Computed values

Cr2N (P63/mmc) | PET-MAD-S 1.6 (machine-learned potential) | volume 9.1 Å³/atom; vs measured: Cr2N (P-31m): volume 9.97 Å³/atom (diffraction)
Ti3Pt2CoAl3 (P-62m) | MACE-MPA-0 (machine-learned potential) | volume 15.3 Å³/atom
Ca3SeC3 (P-6m2) | HSE06 | formation energy -0.66 eV/atom
Sn2Ge2STe3 (R3m), +3% biaxial strain in the (0001) plane, other dimensions held | r2SCAN | energy relative to the unstrained cell 15.58 meV/atom | mean in-plane stress, positive in tension 2.720 GPa
Co5Pt (Cmmm) | PBEsol | lowest optical phonon at the zone centre (negative if imaginary) 126.9 cm⁻¹
La2PtAg3 (Pmm2) | rev-vdW-DF2 | density of states within about 0.4 eV of the Fermi level 0.691 states/eV per atom
InAl2AsBi2 (P3m1) | PBEsol | formation energy 0.03 eV/atom
Ga4AlP3Sb2 (R3m) | HISS | computed smallest direct gap 0.678 eV | hole mass (harmonic mean over directions) 0.206 m_e
Co3Al (Fm-3m) | MACE-MPA-0 (machine-learned potential) | volume 11.5 Å³/atom
In4Ga3Sb7 (R3m) | PET-OMAD-S (machine-learned potential) | elastic constant C44 20.17 GPa | Poisson's ratio (Hill average) 0.284 | Vickers hardness (empirical estimate) 3.383 GPa | longitudinal speed of sound in a polycrystal 3.629 km/s | transverse speed of sound in a polycrystal 1.993 km/s | elastic Debye temperature 208.4 K
La3YB4S12 (Pm) | r2SCAN | mean distance from the B site to its 6 nearest neighbours 2.563 Å
CrC2 (P6/mmm) | PBEsol (remark: not the ground state) | formation energy 0.91 eV/atom